LaYNi4Ga2 (P-6m2)
functional: HSE
V/N: 17 Å³/atom

ordered Cd0.25Hg0.75S (R3m), ε_[11-20] = -1.2%, uniaxial
functional: SevenNet-l3i5+D3(BJ) (machine-learned potential)
V/N: 26 Å³/atom

ReTe2Cl12 (P-1), ε_[001] = +1.2%, uniaxial
functional: rev-vdW-DF2
V/N: 27 Å³/atom
measured: unstrained ReTe2Cl12 (R-3): volume = 28.20 Å³/atom (diffraction)

Rb3NbSe2Te2 (Fmm2)
functional: HSE
V/N: 41 Å³/atom

C6Cl2N2S4 (P2_1/c)
functional: rVV10
V/N: 16 Å³/atom
measured: volume = 16.90 Å³/atom (293 K, diffraction)

La3GeS2 (C2/m), C2/m configuration
functional: r²SCAN
V/N: 27 Å³/atom

B3N2P (Fmm2), under 3 GPa pressure
functional: rev-vdW-DF2
V/N: 11 Å³/atom

ordered Mg0.25Zn0.75O (Cm)
functional: SevenNet-0+D3(BJ) (machine-learned potential)
V/N: 12 Å³/atom

InNi2 (C2/m)
functional: MACE-MPA-0 (machine-learned potential)
V/N: 14 Å³/atom
measured: InNi2 (P63/mmc): volume = 12.97 Å³/atom (diffraction)

Pd3O8 (R-3)
functional: MACE-MPA-0 (machine-learned potential)
V/N: 12 Å³/atom

MoTa2S2Se4 (P3m1)
functional: vdW-DF2
V/N: 24 Å³/atom

ordered Zr2.5Ti1.5CoAg3 (I4mm), under 10 GPa pressure
functional: r²SCAN
remark: doubtful
V/N: 17 Å³/atom

ZnCu2GeSTe3 (Cm), -1.2% (001) biaxial strain
functional: MACE-MPA-0 (machine-learned potential)
V/N: 26 Å³/atom

ordered FrZn0.5Cd0.5As (P-6m2), +1% (0001) biaxial strain
functional: r2SCAN+D4+SOC
V/N: 34 Å³/atom

PtSeO4 (Cmcm)
functional: GGA-PBEsol
V/N: 12 Å³/atom

ordered ZnSi0.25Ge0.75O3 (Cm)
functional: GGA-PBEsol
V/N: 13 Å³/atom

FeHfSb (P6_3mc)
functional: GGA-PBEsol
V/N: 17 Å³/atom

PbTiBa2O6 (P4/mmm)
functional: r²SCAN
V/N: 14 Å³/atom

Pd4VSi5 (P3m1)
functional: MACE-MPA-0 (machine-learned potential)
V/N: 16 Å³/atom

W2N3Cl3 (Pm)
functional: rVV10
V/N: 17 Å³/atom

BiU2N2 (I4/mmm)
functional: MACE-MPA-0 (machine-learned potential)
V/N: 19 Å³/atom
measured: volume = 19.37 Å³/atom (diffraction)

palladium ditelluride (P-3m1)
functional: PET-OMat-S (machine-learned potential)
V/N: 25 Å³/atom
measured: volume = 23.90 Å³/atom (113 K, diffraction)

TiHfN2 (R-3m), at 6 GPa
functional: PET-MAD-S 1.6 (machine-learned potential)
V/N: 10 Å³/atom

TlAg2RbSe2 (P-3m1), ordered, space group P-3m1, 25% unlike pairs
functional: GGA-PBEsol
V/N: 27 Å³/atom